Calculated properties

hybrid DFT (HSE06) gives the chalcopyrite CuGaSe2(110) surface (No. 122) (slab thickness = 17.7 Å) an IP of 5.74 eV.

hybrid DFT (HSE06) gives the (11-20) surface of HgTiN2 (P3m1) (3.4 Å film) an IP of 5.08 eV.

DFT-LDA gives the zinc-blende BP(110) surface (slab thickness = 11.3 Å) an IP of 5.73 eV.

LAK predicts that an ultrathin sheet of InTe (No. 160) (2-layer slab) (remark: doubtful) has an IP of 5.16 eV.

SCAN predicts that the ordered Sn0.25Si0.75(11-20) surface (No. 156) (4.1-Å-thick slab passivated with hydrogen) has an IP of 5.71 eV.

DFT (r2SCAN) predicts that the Cs2SnI6(111) surface (No. 225) (slab thickness = 6.7 Å) has an IP of 5.94 eV. As measured, Cs2SnI6 (Fm-3m) has an ionisation energy of 5.94 eV (powder, 300 K, UPS).

hybrid DFT (HSE06) gives the (001) surface of baddeleyite-type TiO2 (P21/c) (7.4 Å film) an IP of 8.71 eV. Experimentally, TiO2 (P42/mnm) has an ionisation energy of 7.36 eV (single crystal, (001) face, photoelectron spectroscopy).

optB86b-vdW predicts that the (11-20) surface of CdHgTe2 (P3m1) (6.9 Å film) has an IP of 5.39 eV.

DFT (PBE) gives the (100) facet of nadorite (PbSbO2Cl) (slab thickness = 8.5 Å) an IP of 5.77 eV.

DFT (r2SCAN) gives the KNa2AsO4(100) surface (No. 121) (slab thickness = 11.5 Å) an IP of 6.57 eV.

DFT (PBE) predicts that the (100) surface of Mg2Ti3O8 (C2/m) (9.7 Å film) has an IP of 6.12 eV.

DFT (PBEsol) predicts that the (11-20) surface of ScAgS2 (R3m) (5.5 Å film) has an IP of 5.59 eV.

HSE06+D3(BJ) gives the (100) surface of In2AlAs2Sb (Imm2) (8.7 Å film) an IP of 5.26 eV.

DFT (r2SCAN) gives a sheet of PbSnO2 (P4mm) (2 layers) (remark: doubtful) an IP of 5.75 eV.

HSE06@PBE predicts that the Ca2SbBr(11-20) surface (No. 187) (slab thickness = 7.9 Å) has an IP of 4.23 eV.

r²SCAN+D3(BJ) gives a sheet of Zr2SnPtS8 (C2/m) (2 layers) an IP of 6.77 eV.